Calculated properties

| formula | space group | case | functional | remark | calculated band gap [eV] | measured |
|---|---|---|---|---|---|---|
| orthorhombic ZnAuAg₂ | Pmm2 | - | LAK | - | 0.00 | - |
| zirconium disulphide (ZrS₂) | - | freestanding sheet, uniaxial strain of +4.8% in the sheet plane, transverse to the shortest primitive vector | HSE06@PBE | - | 2.14 | - |
| SnGeSi10 | Cm | - | WC | doubtful: the gap is so narrow that the bands may be crossed or inverted | 0.10 | - |
| A15 V3Ge | Pm-3n | -1.5% biaxial strain in the (001) plane | LDA | - | 0.00 | unstrained V3Ge (A15, Pm-3n): band gap 0 eV (a metal, no gap) |
| Al2Ga6Te3Se3S2 | Pm | at 4.5 GPa | GLLB-SC | - | 1.06 | - |
| cubic K₂AgInCl₆ | Fm3̄m | - | HSE06@PBE | - | 2.22 | - |
| tetragonal MgCdZn₂O₄ | P4̄2m | - | PBE | - | 0.82 | - |
| tetragonal Na₄MgTe₂Cl₂ | I4/mmm | [110] axis strained uniaxially by -0.75% | PBE | - | 0.70 | - |
| cadmium(II) telluride (CdTe) | - | [001] axis strained uniaxially by -0.8% | HSE06 | - | 1.44 | unstrained CdTe (zincblende, F-43m): band gap 1.56 eV (300 K) |
| tetragonal BiCuSeO | P4/nmm | biaxially strained by -1% in the (110) plane | HSE06 | - | 1.24 | unstrained BiCuSeO (P4/nmm): band gap 0.82 eV (powder, infrared diffuse reflectance) |
| tetragonal PbZrO₂I₂ | P4mm | - | HSE06@PBE | - | 2.06 | - |
| Li2HfMoO6 | C2 | -2.4% biaxial strain in the (010) plane | PBE0@PBE | - | 5.09 | - |
| ScTeCl | - | sheet, +2% uniaxial strain along a shortest lattice vector | HSEsol | - | 2.91 | - |
| CaSrHf2O6 | Pmm2 | - | r2SCAN | - | 4.29 | - |
| orthorhombic NbW₂Mo | Pmmm | - | r2SCAN | - | 0.00 | - |
| monoclinic CaCdBr₄ | C2/m | - | LDA | - | 2.78 | - |